Cu2Al3 (P-3m1), Nb substituting for Al (11-fold site), 1 in 18; HSE06; electronic density of states near the Fermi level (within about 0.4 eV) 0.245 states/eV per atom
BaPtGe (P213), (001) surface, 13.5 Å film; PET-OMAD-S (machine-learned potential); surface energy 0.88 J/m2
AlFeRuTa (#216), cobalt substituting for iron (CoFe), on 1 of 8 sublattice sites; PBEsol (remark: doubtful); total magnetization of the cell 0.185 μB; largest atomic spin magnetic moment 0.050 μB
AsP, silicon substituting for arsenic (SiAs) in a sheet, on 1 of 24 sublattice sites; r2SCAN; electron work function 5.13 eV
LiNaS$_{4}$Ta$_{2}$ (#164), (11$\bar{2}$0) face, 8.3 Å thick layer; PBEsol; surface energy 1.62 J/m2
Cd$_{4}$HgSTe$_{4}$ (#160); PBEsol; heat of formation -0.36 eV atom⁻¹
CrGe$_{2}$LiO$_{6}$ (#15), (001) face, 5.1 Å thick layer; HISS; calculated energy gap 4.11 eV
PbSe2 (I4/mcm), Zr substituting for Pb, 1 in 8; PBEsol (remark: doubtful); energy of substitution -1.81 eV
RaRhF6 (R-3m), (11-20) surface, 3.8 Å film; PBEsol; surface energy 0.23 J/m2
Al$_{8}$CaSr$_{3}$ (#156), sodium substituting for strontium (NaSr) (next to 12 Al and 4 Sr), on 1 of 9 sublattice sites; r2SCAN; energy of substitution 0.81 eV
Ba$_{4}$O$_{12}$PbSn$_{3}$ (#229), neutral tin monovacancy (VSn), cell size N$_{atoms}$ = 40; PBEsol; electronic density of states near the Fermi level (within about 0.4 eV) 0.708 states/eV per atom
Hf$_{2}$NiSi$_{3}$ (#69), neutral nickel monovacancy (VNi), 36-atom supercell, referenced to the pure elements; HSE06 (remark: doubtful: it includes the strain energy of another functional's geometry); formation energy 1.44 eV
PaCl4 (I41/amd), (001) surface, 11.2 Å film; r2SCAN; net spin moment 0.20 μB/atom
AgAu (#164); EAM (force field); atomic volume 17.0 Å3/atom
AlCoRh$_{2}$, slab cut parallel to the (11$\bar{2}$0) plane, t ≈ 8 Å, outermost Al atoms replaced with Ni; HSE06 (remark: doubtful); electron work function 4.31 eV
Cd4MnS4Se (I-4); r2SCAN; largest atomic spin magnetic moment 4.369 μB
In$_{4}$SrY$_{3}$ (#123), neutral yttrium-on-strontium antisite (YSr), 32-atom supercell, referenced to the pure elements; PBEsol; formation energy -0.39 eV
Au$_{2}$NiZn$_{3}$ (#123), (110) face, 8.5 Å thick layer; HSE06; electron work function 4.79 eV
Ru2Ir2Co5Pt (C2/m); MACE-MPA-0 (machine-learned potential); heat of formation 0.09 eV atom⁻¹
In7GaSe6S2 (P1), neutral Ga-on-In antisite (site 6 of 7), 32-atom cell, from the pure elements; SCAN+rVV10 (remark: doubtful: it includes the strain energy of another functional's geometry); formation energy 0.18 eV
GePt$_{4}$Y, slab cut parallel to the (001) plane, thickness ≈ 14 Å, indices referred to the ordered cell, Sc substituted for the outermost Y; PBEsol; calculated energy gap 0.00 eV
distrontium stannate (#138); r²SCAN0; calculated largest energy gap near the Fermi level 5.840 eV; calculated ε(lowest unoccupied) − ε(highest occupied) 5.840 eV [expt.: Sr2SnO4 (Cmce): optical gap = 4.6 eV (roughly, at an unstated temperature, by optical absorption)]
Ga$_{5}$N$_{8}$Sc$_{3}$ (#119); PBEsol; heat of formation -0.95 eV atom⁻¹
Al$_{9}$MoPtW (#149), neutral tungsten-on-aluminum antisite (WAl) (site 2 of 4), 36-atom supercell, referenced to the pure elements; r2SCAN; formation energy 1.05 eV
Ba$_{2}$IrO$_{6}$Zn (#225); r2SCAN (remark: not the ground state); cell length a 8.096 Å
Cs$_{2}$PdTe$_{2}$ (#55); HISS; electron band mass 0.59 mₑ
Cd3Zn2Te5 (I-4m2), (100) surface, 6.7 Å film; PBEsol; electron affinity χ 3.73 eV
BiGaO$_{6}$Te (#149), (11$\bar{2}$0) face, 10.4 Å thick layer; SevenNet-l3i5 (machine-learned potential); surface energy 0.93 J/m2
Bi$_{4}$O$_{11}$V$_{2}$ (#2), molybdenum substituting for vanadium (Mo$_{V}$), on 1 of 4 sublattice sites; PBEsol (remark: doubtful: differences from other cells or methods may come from unequal k-meshes, smearings or other settings); largest atomic spin magnetic moment 0.286 μB
CoNi$_{2}$Pt (#99), (110) face, 7.4 Å thick layer; HSE06 (remark: doubtful: it includes the strain energy of another functional's geometry); surface energy 1.71 J/m2
AlSbTeZn (#8); PBEsol+D3(BJ); calculated energy gap 1.09 eV
Se$_{6}$VZr$_{2}$, bromine substituting for selenium (Br$_{Se}$) in a sheet, on 1 of 24 sublattice sites; HSE06 (remark: doubtful: the run may have ended in a false, metastable or unconverged electronic or spin state); electron work function 6.07 eV